DFT results

When PbCdSeTe (11$\bar{2}$0) [R3m] (6.4 Å thick film) is calculated with PBEsol, the ionization potential is 4.86 eV.
When lanthanum yttrium scandium oxide (LaY$_{2}$ScO$_{6}$) [R3] is calculated with AM05, the ΔE$_{f}$ is -3.54 eV atom⁻¹.
When In substituting for Ti (site 1 of 2) in BaSrTi2O6 [P4mm] (1 in 8) is calculated with PBEsol (remark: doubtful), the total magnetic moment per cell is 0.284 μ_B and the largest single-site spin moment (m$_{max}$) is 0.020 μ_B.
When the (001) face of titanium vanadium silicide (TiVSi$_{4}$) [P2/c] (8.1 Å thick film) is calculated with PBE, the vacuum work function is 4.14 eV.
We ran r2SCAN on a Bi atom occupying a Ta lattice site (BiTa) in titanium tantalum niobium nitride (TiTaNb$_{2}$N$_{4}$) [P3m1] (1 out of 4) and found that its electronic density of states near the Fermi level (within about 0.4 eV) is 0.306 states/eV per atom.
We ran r2SCAN on calcium manganese oxide (Ca$_{2}$Mn$_{3}$O$_{8}$) [C2/m] (remark: not the ground state) and found that its largest single-site spin moment (m$_{max}$) is 2.524 μ_B. As measured, it has an ordered moment of 2 μB (for Mn, 4 K, neutron powder diffraction).
We ran vdW-DF-C09 on a (110) film of vanadium platinum silicide (VPtSi) (~8 Å thick, indexed on the ordered crystal's axes, outermost Si replaced by Zr) and found that its electronic density of states near the Fermi level (within about 0.2 eV) is 0.705 states/eV per atom, its spin polarization ratio near the Fermi energy is 37.17 % and its largest single-site spin moment (m$_{max}$) is 1.778 μ_B.
We ran PBE on MnTiAsSb (11$\bar{2}$0) [P3m1] (7.5 Å thick film) and found that its magnetization M is 0.97 μB per atom.
When hexagonal close-packed Rh (11$\bar{2}$0) (5.5 Å thick film) is calculated with rev-vdW-DF2 (remark: doubtful: it includes the strain energy of another functional's geometry), the surface formation energy is 2.89 J m⁻².
When rock-salt LaTe (110) [Fm$\bar{3}$m] (6.8 Å thick film) is calculated with r2SCAN (remark: doubtful), the electronic density of states near the Fermi level (within about 0.2 eV) is 0.594 states/eV per atom.
We ran PBEsol on strontium titanium tantalum oxide (Sr$_{2}$TiTaO$_{6}$) [P4/mmm] and found that its unit-cell edge length a is 3.966 Å and its lattice parameter c is 7.940 Å.
We ran PW91 on Cu3Au-type PtNi$_{3}$ (111) (4.2 Å thick film) (remark: doubtful: it includes the strain energy of another functional's geometry) and found that its surface formation energy is 2.10 J m⁻².